Simulation summary

TaFeSb (P6$_{3}$mc, no. 186), lattice fixed to that of ZrFeSb | optB88-vdW (remark: doubtful: the gap is so narrow that the bands may be crossed or inverted) | calculated band-gap energy: 0.1 eV; vs observed: unstrained TaFeSb (F-43m): band gap 0.53 eV (room-temperature FTIR reflectance)
Mg4Sn3S7 (Imm2), at 1.5 GPa | GW (G0W0@r²SCAN) | calculated band-gap energy: 0.6 eV
AuInSn (R3m, no. 160) | DFT-r2SCAN | calculated band-gap energy: 0.0 eV
SnSiN$_{2}$ (Ima2, no. 46), under an applied pressure of 10 GPa | evGW0@PBEsol | calculated band-gap energy: 0.7 eV
PtPd$_{3}$P (C2/m, no. 12) | SCAN | calculated band-gap energy: 0.0 eV
InScGe$_{2}$O$_{7}$ (C2/m, no. 12) | DFT-HSE06 | calculated band-gap energy: 4.7 eV
MoVSi (Pnma, no. 62) | DFT-PBEsol | calculated band-gap energy: 0.0 eV
In$_{2}$GaN$_{3}$ (P3m1, no. 156) | r²SCAN0 | calculated band-gap energy: 2.0 eV